DFT results

crystal, symmetry, method, remark, result, experiment
Zr2Gd2O7, Amm2, r2SCAN, -, largest atomic moment 6.86 μB; magnetisation 0.00 T; lead of parallel spins over the best other order -2 meV per magnetic atom, -
W4Ti3CsSi14N28, P-6, r2SCAN, the magnetic order is undecided, largest atomic moment 0.11 μB; magnetisation 0.02 T; size of the spin polarisation at Fermi level 70 %, -
2H-VS2, P63/mmc, r2SCAN+rVV10, -, largest atomic moment 0.91 μB; magnetisation 0.00 T; lead of parallel spins over the best other order -2 meV per magnetic atom, -
TcTi11Pb12O35Cl, P4mm, r2SCAN, -, largest atomic moment 2.17 μB; magnetisation 0.00 T; lead of parallel spins over the best other order -6 meV per magnetic atom, -
RuCd7Ag16Si8Te8Se24, Cm, r2SCAN+rVV10, -, largest atomic moment 2.31 μB; magnetisation 0.00 T; lead of parallel spins over the best other order -5 meV per magnetic atom, -
TaRu2O6, P42/mnm, r2SCAN, -, largest atomic moment 0.85 μB; magnetisation 0.00 T; size of the spin polarisation at Fermi level 0.00 %; lead of parallel spins over the best other order -60 meV per magnetic atom, -
Ti2Sc2C3, C2/m, r2SCAN, the magnetic order is undecided, largest atomic moment 0.03 μB; magnetisation 0.04 T; size of the spin polarisation at Fermi level 52 %, -
KHf12B16Bi7, R3m, r2SCAN+rVV10, the magnetic order is undecided, largest atomic moment 0.08 μB; magnetisation 0.02 T; size of the spin polarisation at Fermi level 2 %, -
MnFe2Ge, Cmcm, r2SCAN, -, largest atomic moment 3.24 μB; magnetisation 1.91 T; size of the spin polarisation at Fermi level 34 %; lead of parallel spins over the best other order 31 meV per magnetic atom, "MnFe2Ge (hexagonal DO19, P63/mmc): saturation moment per atom = 1.255 μB (5 K, vibrating sample magnetometry)"
CsSc2ThTe2, P4mm, r2SCAN, -, largest atomic moment 0.63 μB; magnetisation 0.00 T; size of the spin polarisation at Fermi level 0.00 %; lead of parallel spins over the best other order -66 meV per magnetic atom, -
PmCeN2, R-3m, r2SCAN, 4f moments left out; the magnetic order is undecided, largest atomic moment 0.56 μB; magnetisation 0.00 T; size of the spin polarisation at Fermi level 0.00 %; lead of parallel spins over the best other order 0.0 meV per magnetic atom, -
AgFeCO6Se, R3, r2SCAN+U, -, largest atomic moment 4.00 μB; magnetisation 0.00 T; lead of parallel spins over the best other order -14 meV per magnetic atom, -
FeNi5Rh2, I4/mmm, r2SCAN, -, largest atomic moment 3.26 μB; magnetisation 1.13 T; size of the spin polarisation at Fermi level 68 %; lead of parallel spins over the best other order 56 meV per magnetic atom, -
Ga18GdB5N24, P1, HSEsol, the magnetic order is undecided, largest atomic moment 6.81 μB; magnetisation 0.16 T, -
Al32Na5Ge4, P4mm, r2SCAN+rVV10, the magnetic order is undecided, largest atomic moment 0.06 μB; magnetisation 0.01 T; size of the spin polarisation at Fermi level 1 %, -
InCo2Dy, Pmma, r2SCAN, 4f moments left out; the magnetic order is undecided, largest atomic moment 1.90 μB; magnetisation 0.00 T; size of the spin polarisation at Fermi level 0.00 %; lead of parallel spins over the best other order -2 meV per magnetic atom, -
CrFeAg2Se4, R3m, r2SCAN, -, largest atomic moment 3.63 μB; magnetisation 0.20 T; size of the spin polarisation at Fermi level 3 %; lead of parallel spins over the best other order -46 meV per magnetic atom, -
Cm2MoO6, C2/c, r2SCAN+U, -, largest atomic moment 6.34 μB; magnetisation 0.00 T; lead of parallel spins over the best other order -14 meV per magnetic atom, -
W12Y11SbO48, Cm, HSE06, the magnetic order is undecided, largest atomic moment 0.41 μB; magnetisation 0.02 T; lead of parallel spins over the best other order -1 meV per magnetic atom, -
NaAg3Ru2S6O24, C2/m, r2SCAN, -, largest atomic moment 1.07 μB; magnetisation 0.00 T; lead of parallel spins over the best other order -15.4 meV per magnetic atom, -
Mo9CoNa20O40, I-4, r2SCAN+U, the magnetic order is undecided, largest atomic moment 0.50 μB; magnetisation 0.01 T; lead of parallel spins over the best other order 0.0 meV per magnetic atom, -
Pt23IrCo8, P4/mmm, r2SCAN, -, largest atomic moment 2.28 μB; magnetisation 0.62 T; size of the spin polarisation at Fermi level 34 %; lead of parallel spins over the best other order 11 meV per magnetic atom, -
Pt29Mn11, R-3m, r2SCAN, -, largest atomic moment 4.13 μB; magnetisation 0.64 T; size of the spin polarisation at Fermi level 11 %; lead of parallel spins over the best other order -62 meV per magnetic atom, -
IrCo2, P-3m1, r2SCAN, -, largest atomic moment 2.05 μB; magnetisation 0.00 T; size of the spin polarisation at Fermi level 0.00 %; lead of parallel spins over the best other order -13 meV per magnetic atom, -